We ran r2SCAN+U on fresnoite-type Cs₂V₃O₈ and found that its V/N is 18.6 Å^3/atom. In experiments on it, the volume is 18.47 Å³/atom (294 K, diffraction). We ran r2SCAN on the (311) surface of half-Heusler LiGaSi (remark: may be polar) and found that its γ_surf is 1.03 J/m². When intermetallic LaRhIn in P6̄2m is calculated with r2SCAN, the V/N is 23.2 Å^3/atom. When CuGa3As2Te2 in P-4m2 is calculated with a photovoltaic cell's simulation (drift-diffusion, with HSE06's gap and AMSET on r2SCAN's bands), the η_PV (520 nm laser illumination) is 16.9 %, the PV cell fill factor under monochromatic laser light at 520 nm is 75 %, the short-circuit current per unit incident power under 520 nm laser illumination is 414 mA/W and the open-circuit photovoltage under laser excitation at 520 nm is 0.55 V. We ran r2SCAN on lithium scandium chloride (Li₃ScCl₆) in C2 and found that its E_f is -2.22 eV atom⁻¹. We ran r2SCAN on mercury indium telluride (HgIn₂Te₂) in P2₁/m and found that its V/N is 31.0 Å^3/atom. When thallium manganese fluoride (TlMnF₆) in P1̄ is calculated with r2SCAN+U, the bulk modulus is 25 GPa. When the (111) surface of antiperovskite Fe₃SnC in Pm3̄m is calculated with r2SCAN, the work function φ is 4.75 eV. We ran r2SCAN on the (01-12) surface of Mg2Rh3Si in R-3m and found that its γ_surf is 1.60 J/m². When intermetallic Fe₅Ni₂ in C2/m is calculated with PBEsol (remark: the magnetic order is undecided), the magnetization M is 0.00 μB/atom. When the (110) surface of Li5SbO5 in C2/m is calculated with r2SCAN, the γ_surf is 0.95 J/m². When HfPdH in Cmcm is calculated with the RPA on the volume (on r2SCAN's orbitals), the volume in the random-phase approximation is 12.48 Å^3/atom. When Ni13Ga9 in C2/m is calculated with r2SCAN, the computed E_g is 0.00 eV. When BiAsTeSe₂ in R3m is calculated with HSEsol, the V/N is 27.4 Å^3/atom. We ran AFQMC on cohesion (against r2SCAN) on alpha-lithium nitride and found that its auxiliary-field quantum Monte Carlo correction to the cohesive energy is 0.05 eV atom⁻¹. When the (001) surface of paracostibite cobalt antimony sulfide (without spin polarization) is calculated with r2SCAN, the ionization potential (IP) is 5.29 eV.